DFT results

Sc₂ZrWOs₄ (P4/mmm) / r2SCAN / volume per atom 16.3 A^3/atom
Ta₄AsSe (Pmma) / r²SCAN+rVV10 / volume per atom 18.2 A^3/atom
FeAl₁₀Mo₉O₃₀ (P1) / r²SCAN+U / volume per atom 11.9 A^3/atom
FrRu₂P₂ (P4/nmm) / r2SCAN / volume per atom 23.6 A^3/atom
Cs18Br19 (P2/m) / r²SCAN+rVV10 / volume per atom 41.5 A^3/atom
Zn₄SeS₃ (R3m) / HSE06 / volume per atom 20.7 A^3/atom
Mn3Ni12Au (P4/mmm) / r2SCAN / volume per atom 11.5 A^3/atom
Ti₄Ta₂Sn₃C₄ (P6₃/mmc) / r2SCAN / volume per atom 14.4 A^3/atom
LiNbO3-type MgTiO₃ / PBEsol / volume per atom 10.2 A^3/atom [expt.: MgTiO3 (R-3): volume = 10.25 Å³/atom (diffraction)]
Sb₈O₉ (R3m) / r²SCAN+rVV10 / volume per atom 20.1 A^3/atom
W₄Pd₂C₃ (P6₃/mmc) / r2SCAN / volume per atom 12.1 A^3/atom
Ni₂Pt₂H (R3̄m) / r2SCAN / volume per atom 10.9 A^3/atom
TaRe₂₄Ga₄ (I4̄3m) / r2SCAN / volume per atom 15.1 A^3/atom
CuIn₅Al₄F₃₀ (P1̄) / r²SCAN+rVV10 / volume per atom 12.0 A^3/atom
KMgZrF7 (Cmcm) / r2SCAN / volume per atom 13.7 A^3/atom
Fe₃Rh₂Ga (P4/mmm) / r2SCAN / volume per atom 12.8 A^3/atom
Sr4Ta2O9 (P-3c1) / r2SCAN / volume per atom 15.3 A^3/atom
Ca₄Th₃Sn₂As₈ (R3̄m) / r²SCAN+rVV10 / volume per atom 26.9 A^3/atom
Be₃N₂ (R3̄c) / r2SCAN / volume per atom 6.6 A^3/atom [expt.: Be3N2 (Ia-3): volume = 6.75 Å³/atom (diffraction)]
PdPtIn₂ (P3̄m1) / r2SCAN / volume per atom 20.3 A^3/atom
Al12Hf35N25 (C2/m) / r2SCAN / volume per atom 13.7 A^3/atom
Li₃Sr₄Mg₃Ga₄Al₆N₁₅ (P1) / r2SCAN / volume per atom 12.4 A^3/atom
Zr₂Si₃Se (Cmcm) / r2SCAN / volume per atom 17.7 A^3/atom
AlTi15O32 (Fmmm) / r²SCAN+U / volume per atom 10.4 A^3/atom
Mg₂PtAu (P4/mmm) / r2SCAN / volume per atom 16.4 A^3/atom
Hf3Co34Ga33 (P4/m) / r2SCAN / volume per atom 12.1 A^3/atom
Sr11P6O2 (Ibam) / r2SCAN / volume per atom 28.0 A^3/atom
ThMn₇Pt₂₄ (Amm2) / r2SCAN / volume per atom 15.5 A^3/atom
Na₂La₂Cd₄As₂Se₃S₂ (R3m) / r2SCAN / volume per atom 27.1 A^3/atom
NbOsSb (F-43m) / r2SCAN / volume per atom 19.9 A^3/atom
Lu2Te3 (R-3m) / HSE06+D3 / volume per atom 31.0 A^3/atom
W₈HSe₁₆ (P6̄m2) / r2SCAN / volume per atom 20.9 A^3/atom